Computed values

According to DFT-PBE, tetragonal chromium monoboride in I41/amd, no. 141 (-1% uniaxial strain along [100]) has a density of states N(E) averaged over approximately EF ± 0.2 eV of 0.508 states/eV per atom.
According to DFT-r2SCAN, Cd2SSe in Cm, no. 8 (+1.5% shear strain between [100] and [010]) has an effective mass of electrons of 0.12 mₑ.
At the PET-OMat-S (machine-learned potential) level, the La-Y-Pt-Ga compound LaYPt4Ga4 in P4mm, no. 99 (-2% biaxial strain in the (001) plane) shows a V/N of 19.0 A^3/atom.
At the PET-MAD-S 1.6 (machine-learned potential) level, spinel CdGa2O4 in Fd-3m (-1% uniaxial strain along [110]) shows an elastic strain energy of 0.613 meV atom⁻¹ and a uniaxial tensile stress (negative in compression) of -1.652 GPa.
According to PW91, the Ni-Cu-Al compound NiCuAl2 in P4/mmm, no. 123 (+3.6% biaxial strain in the (001) plane) has a density of states N(E) averaged over approximately EF ± 0.2 eV of 0.266 states/eV per atom, an average electron speed at the Fermi level of 8.800 10⁵ m/s, an elastic strain energy of 12.52 meV atom⁻¹ and an average in-plane stress (tensile positive) of 4.347 GPa.
According to PET-OMat-S (machine-learned potential), the calcium hafnium nickel silicide CaHfNi4Si4 in C2/m, no. 12 has a B0 of 141 GPa.
At the DFT-PBEsol level, the Co-Ag-Al compound CoAg2Al in P3m1, no. 156 shows a min. optical phonon freq. at Γ (imag. as negative) of 62.65 cm⁻¹.
According to DFT-PBEsol, the zirconium tungsten carbide ZrWC in P3m1, no. 156 has a B0 of 231 GPa.
At the PET-MAD-S 1.6 (machine-learned potential) level, Sn3CSi in R3m, no. 160 shows a Hill-averaged shear modulus GH of 12.70 GPa, an E_VRH of 34.82 GPa, an elastic tensor component C11 of 77.94 GPa, an elastic tensor component C12 of 33.27 GPa, an elastic tensor component C13 of 28.56 GPa and an elastic tensor component C33 of 70.12 GPa.
At the PW91 level, MgZnO2 in Cm (+4.5% uniaxial strain along [001], other dimensions held) shows a directionally averaged hole effective mass (harmonic mean) of 0.825 mₑ.
According to HSE06@PBE, GeSi2 in P-3m1, no. 164 (+1.2% uniaxial strain along [1-100]) (remark: doubtful: the k-points may have missed a band edge, or a crossing of bands) has a calculated E_gap of 1.12 eV.
According to DFT-r2SCAN, Sr2ZrGeO6 in Fm-3m, no. 225 has a V/N of 12.4 A^3/atom.
At the DFT-PBE level, HfZrCN in R3m, no. 160 (+1% biaxial strain in the (0001) plane) shows an out-of-plane strain ε⊥ for the (0001) orientation of -0.604 %.
At the DFT-PBEsol level, B2 rhodium aluminide (at 2.5 GPa) shows a V/N of 13.0 A^3/atom.
According to TPSS, Cs2AgSbCl6 double perovskite in Fm-3m (+5.4% shear strain between [110] and [001]) has an effective mass of electrons of 0.36 mₑ.
At the DFT-PBE level, Li6O2ClBr in P4/mmm, no. 123 (+1.2% uniaxial strain along [001]) shows an elastic strain energy of 0.291 meV atom⁻¹ and a uniaxial tensile stress (negative in compression) of 0.808 GPa.
According to DFT-r2SCAN, the cadmium lead telluride CdPbTe2 in P3m1, no. 156 has a calculated direct band gap of 1.632 eV.
According to MACE-MPA-0 (machine-learned potential), gamma-TiAl in P4/mmm (-2% uniaxial strain along [100]) has a min. optical phonon freq. at Γ (imag. as negative) of 223.7 cm⁻¹.
At the DFT-PBEsol level, Ta2O5 (tantalum pentoxide) in Pmm2, no. 25 (+2.4% biaxial strain in the (001) plane) shows a V/N of 12.8 A^3/atom. When unstrained Ta2O5 (Pmmm) is measured, the volume is 12.73 Å³/atom (diffraction).
At the DFT-r2SCAN level, LuAlO3 (LuAP) in P63/mmc, no. 194 shows an effective mass of electrons of 0.38 mₑ.
At the SCAN level, the gallium aluminum phosphide Ga2Al3P5 in I-4m2, no. 119 (at 3 GPa) shows a V/N of 19.7 A^3/atom.
At the DFT-PBEsol level, the gallium indium oxide GaInO3 in R32, no. 155 (+1.5% uniaxial strain along [0001]) shows a calculated direct band gap of 1.695 eV. Experiment gives unstrained GaInO3 (β-Ga2O3 type, C2/m) a band gap of 3.3 eV (approximate).
At the DFT-HSE06 level, Cd2SeTe in P3m1 (-1.5% biaxial strain in the (0001) plane) shows a calculated direct band gap of 0.815 eV.
At the DFT (LDA) level, ZrTi3Si2Ge2 in Pm, no. 6 (-0.8% biaxial strain in the (010) plane) shows a density of states N(E) averaged over approximately EF ± 0.2 eV of 0.422 states/eV per atom.